First-principles data

We ran r2SCANh on YPaTe4 [R-3m] and found that its computed minimum vertical gap between the valence and conduction bands is 1.24 eV, its computed Eg^SOC is 1.03 eV, its volumetric mass density is 6.86 g/cc and its formation energy with respect to competing phases is 186 meV per atom. When Tl3F5 [Pnma] is calculated with r2SCAN0, the computed minimum vertical gap between the valence and conduction bands is 4.93 eV, the volumetric mass density is 7.84 g/cc and the formation energy with respect to competing phases is 6 meV per atom. We ran DFT-HSE06 on VHfO4 [P2/c] and found that its computed minimum vertical gap between the valence and conduction bands is 2.94 eV and its computed Eg^SOC is 2.78 eV. We ran DFT-HSE06 on MnCd3Te4 [Pmm2] and found that its computed minimum vertical gap between the valence and conduction bands is 2.01 eV and its computed Eg^SOC is 1.80 eV. We ran DFT-HSE06 on GaCdSbS [R3m] and found that its computed minimum vertical gap between the valence and conduction bands is 0.91 eV. When tetragonal TlSe [I4/mcm] is calculated with HSEsol, the computed minimum vertical gap between the valence and conduction bands is 0.95 eV, the computed Eg^SOC is 0.44 eV, the volumetric mass density is 8.50 g/cc and the formation energy with respect to competing phases is -23 meV per atom. Experiment gives it a smallest direct gap of 1.05 eV (along c, polarised optical measurement), a band gap of 0.75 eV (tetragonal) and a density of 8.15 g/cm³ (tetragonal). We ran DFT-HSE06 on KNOF2 [Pnma] and found that its computed minimum vertical gap between the valence and conduction bands is 5.12 eV. We ran DFT-HSE06 on Ga2Ge2O7 [C2/c] and found that its computed minimum vertical gap between the valence and conduction bands is 4.73 eV, its volumetric mass density is 4.92 g/cc and its formation energy with respect to competing phases is 14 meV per atom. When Nb2Ti6La5Li3O26 [P2] is calculated with r2SCANh, the computed minimum vertical gap between the valence and conduction bands is 3.53 eV, the computed Eg^SOC is 3.41 eV, the volumetric mass density is 5.15 g/cc and the formation energy with respect to competing phases is 32 meV per atom. When orthorhombic BeSiN2 is calculated with DFT-HSE06, the computed minimum vertical gap between the valence and conduction bands is 6.66 eV. When CdNaSbS3 [C2/c] is calculated with r2SCAN+rVV10, the computed minimum vertical gap between the valence and conduction bands is 1.88 eV. We ran DFT-HSE06 on GaLaSrO4 [Cmcm] and found that its computed minimum vertical gap between the valence and conduction bands is 4.91 eV, its computed Eg^SOC is 4.84 eV, its volumetric mass density is 6.44 g/cc and its formation energy with respect to competing phases is 35 meV per atom. Measurements on GaLaSrO4 (K2NiF4 type, I4/mmm) find a density of 6.388 g/cm³. When MoEuO4 [I4_1/a] is calculated with r2SCANh, the computed minimum vertical gap between the valence and conduction bands is 0.68 eV, the computed Eg^SOC is 0.62 eV, the volumetric mass density is 6.10 g/cc and the formation energy with respect to competing phases is -93 meV per atom. We ran r2SCANh on Ta2Sr5O10 [Cmc2_1] and found that its computed minimum vertical gap between the valence and conduction bands is 4.55 eV, its computed Eg^SOC is 4.50 eV, its volumetric mass density is 6.10 g/cc and its formation energy with respect to competing phases is 57 meV per atom. When SnZnSbP [Cc] is calculated with DFT-HSE06, the computed minimum vertical gap between the valence and conduction bands is 0.86 eV. We ran DFT-HSE06 on MgGeTeO6 [P312] and found that its computed minimum vertical gap between the valence and conduction bands is 4.99 eV, its volumetric mass density is 5.47 g/cc and its formation energy with respect to competing phases is -9 meV per atom.